First-principles data

- BaCu2O2 (space group I41/amd): GGA-PBE (remark: without LO-TO splitting) maximum zone-center phonon frequency (no LO-TO splitting) 582 cm⁻¹
- trigonal Cd4S3Te (space group P3m1), (0001) plane strained biaxially by -3.6%, remaining dimensions unchanged: GGA-PBEsol (remark: without LO-TO splitting) maximum zone-center phonon frequency (no LO-TO splitting) 321 cm⁻¹
- trigonal GaAlAs2 (space group P3m1), -1% isotropic strain within the (0001) plane: AM05 (remark: without LO-TO splitting) maximum zone-center phonon frequency (no LO-TO splitting) 361 cm⁻¹
- orthorhombic TaGaB4 (space group Pmmm): MACE-MPA-0 (machine-learned potential) (remark: doubtful: it relaxed to a cell whose proportions differ from the given one's by over 8%; without LO-TO splitting) maximum zone-center phonon frequency (no LO-TO splitting) 837 cm⁻¹
- SiGe (space group P-3m1), +0.8% biaxial strain in the (11-20) plane: GFN1-xTB (tight binding) (remark: without LO-TO splitting) maximum zone-center phonon frequency (no LO-TO splitting) 431 cm⁻¹ [experimental value: Si0.5Ge0.5 (diamond-type random alloy, Fd-3m): highest zone-centre phonon 490 cm⁻¹ (film, 300 K, Raman scattering)]
- TiNbAl6 (space group Cmmm): GGA-PBE (remark: without LO-TO splitting) maximum zone-center phonon frequency (no LO-TO splitting) 374 cm⁻¹
- VMo3S6Se2 (space group Pm): GFN1-xTB (tight binding) (remark: doubtful: it relaxed to a cell whose proportions differ from the given one's by over 8%; without LO-TO splitting) maximum zone-center phonon frequency (no LO-TO splitting) 390 cm⁻¹
- trigonal Ga3PAsSb (space group P3m1): GGA-PBE (remark: without LO-TO splitting) maximum zone-center phonon frequency (no LO-TO splitting) 329 cm⁻¹
- Li4PH (space group I41/a): PBE+D3 (remark: without LO-TO splitting) maximum zone-center phonon frequency (no LO-TO splitting) 1005 cm⁻¹
- trigonal GaAl2Sb3 (space group P3m1), +2.4% isotropic strain within the (10-10) plane: PET-OMAD-S+D3(BJ) (machine-learned potential) (remark: without LO-TO splitting) maximum zone-center phonon frequency (no LO-TO splitting) 319 cm⁻¹
- Al4P2AsSb (space group P-42m), -2.4% uniaxial strain along [110]: GGA-PBE (remark: without LO-TO splitting) maximum zone-center phonon frequency (no LO-TO splitting) 396 cm⁻¹
- trigonal MnZnOS (space group P3m1), -1.5% [0001] uniaxial strain: SevenNet-l3i5 (machine-learned potential) (remark: without LO-TO splitting) maximum zone-center phonon frequency (no LO-TO splitting) 408 cm⁻¹
- GeSi2N4 (space group R3m), +3% uniaxial strain along [0001]: GGA-PBE (remark: without LO-TO splitting) maximum zone-center phonon frequency (no LO-TO splitting) 883 cm⁻¹
- CdSe (space group Fm-3m), +3.6% uniaxial strain along [111]: PET-OMat-S (machine-learned potential) (remark: without LO-TO splitting) maximum zone-center phonon frequency (no LO-TO splitting) 76 cm⁻¹ [experimental value: unstrained CdSe (wurtzite, P63mc): zone-centre TO phonon 174.8 cm⁻¹ (single crystal, 300 K, 785 nm excitation, Raman scattering)]
- tetragonal Au2HgSiTe4 (space group I-42m): DFT-LDA (remark: without LO-TO splitting) maximum zone-center phonon frequency (no LO-TO splitting) 337 cm⁻¹
- GeO2 (space group I41/amd): GGA-PBEsol (remark: without LO-TO splitting) maximum zone-center phonon frequency (no LO-TO splitting) 797 cm⁻¹ [experimental value: GeO2 (rutile, P42/mnm): highest zone-centre phonon 870 cm⁻¹ (single crystal, nonpolarized backscattering Raman)]
- orthorhombic TiZr2NbN4 (space group Cmmm): PET-MAD-S 1.6 (machine-learned potential) (remark: without LO-TO splitting) maximum zone-center phonon frequency (no LO-TO splitting) 556 cm⁻¹
- tetragonal MoNb (space group P4/mmm), cell parameters taken from MoNi: GGA-PBE (remark: without LO-TO splitting) maximum zone-center phonon frequency (no LO-TO splitting) 349 cm⁻¹
- Mg4TiN4 (space group P-43m), on the lattice of Mg4ZrN4: GGA-PBEsol (remark: without LO-TO splitting) maximum zone-center phonon frequency (no LO-TO splitting) 570 cm⁻¹
- tetragonal RbZn4As3 (space group P4/mmm), -0.75% isotropic strain within the (001) plane: GGA-PBE (remark: without LO-TO splitting) maximum zone-center phonon frequency (no LO-TO splitting) 220 cm⁻¹
- CuAu-type InGaAs2: GGA-PBE (remark: without LO-TO splitting) maximum zone-center phonon frequency (no LO-TO splitting) 230 cm⁻¹
- orthorhombic In3GaPSb2As (space group Pmm2), -3% [001] uniaxial strain: r²SCAN (remark: without LO-TO splitting) maximum zone-center phonon frequency (no LO-TO splitting) 304 cm⁻¹
- trigonal ScGa3O6 (space group P-3m1): GGA-PBE (remark: without LO-TO splitting) maximum zone-center phonon frequency (no LO-TO splitting) 638 cm⁻¹
- trigonal LaLuO3 (space group P3m1), (0001) plane strained biaxially by +2.4%, remaining dimensions unchanged: MACE-MPA-0 (machine-learned potential) (remark: without LO-TO splitting) maximum zone-center phonon frequency (no LO-TO splitting) 492 cm⁻¹